| Compound | Symmetry | expt. | Functional | Result |
|---|---|---|---|---|
| AgTi7 | Fm-3m | - | rMS-RPBEl | formation energy 0.08 eV per atom |
| SiO2 (silicon(IV) oxide) | #4 | SiO2 (P42/mnm): optical gap = 8.75 eV (single crystal, 290 K, optical absorption threshold) | GGA-PBEsol | calculated smallest direct gap 5.678 eV |